Calculated properties

## TlCdCl₃ [P4/mmm, No. 123]
r²SCAN+rVV10 results
volume: 25.8 Å³/atom
observed: TlCdCl3 (Pnma): volume = 26.44 Å³/atom (diffraction)

## Na₃SrBiO₅ [P1̄, No. 2]
DFT-r2SCAN results
volume: 14.2 Å³/atom

## Mg₅Al₂Po₃Se₅ [Cm, No. 8]
r²SCAN+rVV10 results
volume: 29.9 Å³/atom

## Na7Mn2Cl8F3 [R-3m]
r²SCAN+U results
volume: 20.4 Å³/atom

## TlRhTe₂ [R3̄m, No. 166], nonmagnetic calculation
DFT-r2SCAN results
volume: 27.0 Å³/atom

## Mn₂Ge [P3̄m1, No. 164]
DFT-PBE results
volume: 12.3 Å³/atom

## UV₂O₆ [P3̄1m, No. 162]
r²SCAN+rVV10 results
volume: 11.4 Å³/atom

## Ba₂AuBi [Fm3̄m, No. 225]
DFT-r2SCAN results
volume: 36.4 Å³/atom

## Ca2TiTcO6 [P21/c]
r²SCAN+U results
volume: 11.4 Å³/atom

## YbBeSi [P63/mmc]
DFT-r2SCAN results
volume: 17.6 Å³/atom

## TlBa2PrCu2O7 [P4/mmm]
DFT-r2SCAN results
volume: 14.8 Å³/atom

## BeGeF₄ [C222₁, No. 20]
HSE06+D3 results
volume: 14.3 Å³/atom